DFT results

crystal	symmetry	system	functional	result	expt.
Ni₂AcAs₂(100) surface	Imm2, orthorhombic	non-spin-polarized	r²SCAN	surface energy 0.92 J/m²	-
ZrLi₂O₃	Fddd, orthorhombic	-	r²SCAN	formation energy -2.96 eV per atom	ZrLi2O3 (C2/c): formation enthalpy -1777 kJ/mol, or -3.069 eV/atom (298.15 K, isoperibol solution calorimetry)
Ta₃Hf₂KN₆	P6̄m2, hexagonal	-	r²SCAN	shear modulus 127 GPa; Young's modulus 320 GPa	-
As₂O₅	P4₁2₁2, tetragonal	-	the study of doping limits (r2SCAN, against HSE06's band edges)	p-type doping limit above the valence-band top 1.42 eV; n-type doping limit below the conduction-band bottom -1.18 eV	-